Computed values

FeCo₄Ir₇ (space group P2/m) / DFT (PBEsol) / mean atomic volume: 12.6 Å3/atom
Ta₂BSe₂, P substituting for Se (P_Se) in a sheet, substitution level 1/14 / r2SCAN meta-GGA / near-Fermi-level density of states (DOS, window half-width ≈ 0.4 eV): 0.314 states/eV per atom
Ag₄Hg₂SiGeS₂Te₆ (space group Cm) / DFT (PBEsol) / ΔE_mix vs. Cm Ag₂HgGeSTe₃ and Cm Ag₂HgSiSTe₃: 0.146 meV per atom
Sr₂Ag₃AlSn₄ (space group C222), K substituting for Sr (K_Sr), substitution level 1/6 / r2SCAN meta-GGA (remark: doubtful: it includes the strain energy of another functional's geometry) / ΔE_sub: 1.33 eV
barium peroxide (space group Cmce), neutral Ba vacancy (V_Ba) (site 1 of 2), 24 atoms per supercell / DFT (PBEsol) / total spin magnetic moment of the cell: 2 μB / largest local magnetic moment (spin contribution): 0.194 μB
Ga₄AlP₄As (space group I-4m2), (100) facet, 5.8 Å thick film / HSE12 / conduction band minimum below the vacuum level: 4.73 eV
LiCeSn₂ (space group Cmcm), (001) facet, 9.0 Å thick film / DFT (PBEsol) / total magnetic moment per atom: 0.20 Bohr magnetons per atom
Yb₄Bi₃ (space group I-43d), neutral interstitial Xe (Xeᵢ), 28 atoms per supercell / HSE06 hybrid DFT / near-Fermi-level density of states (DOS, window half-width ≈ 0.4 eV): 0.497 states/eV per atom
Mg₆PtAg₂ (space group P-3m1) / PET-OMat-S (machine-learned potential) / mean atomic volume: 19.2 Å3/atom
Sc₄CS₃ (space group Cmmm) / DFT (PBEsol) / mean atomic volume: 16.0 Å3/atom
ordered Ba₀.₅Sr₀.₅Al (space group Cmcm), (110) facet, 13.1 Å thick film / DFT-LDA / computed band gap: 0.00 eV
InGa₄AsSb₄ (space group Cm) / r2SCAN meta-GGA / mean atomic volume: 28.7 Å3/atom
CuAgMnSiS₄ (space group I-4) / r2SCAN meta-GGA / formation energy per atom: -0.69 eV atom⁻¹
bismuth(III) sulfide (space group P-1), Mg substituting for Bi (Mg_Bi) (site 2 of 3), substitution level 1/12 / r2SCAN+D3(BJ) / computed maximum gap around the Fermi energy: 1.129 eV / computed gap between the highest occupied and lowest unoccupied levels: 0.000 eV; vs observed: undoped Bi2S3 (orthorhombic, Pnma): band gap = 1.3 eV
tin sesquisulfide (space group P2₁/m), two-dimensional crystal, number of layers: 1 / r2SCAN+rVV10 / ionization potential: 5.89 eV; vs observed: Sn2S3 (Pnma): ionisation energy = 4.66 eV (single crystal, XPS valence band edge and secondary electron cutoff)
Mg2Sc2Ir4B (space group I4/mmm) / HSE12 / near-Fermi-level density of states (DOS, window half-width ≈ 0.4 eV): 0.162 states/eV per atom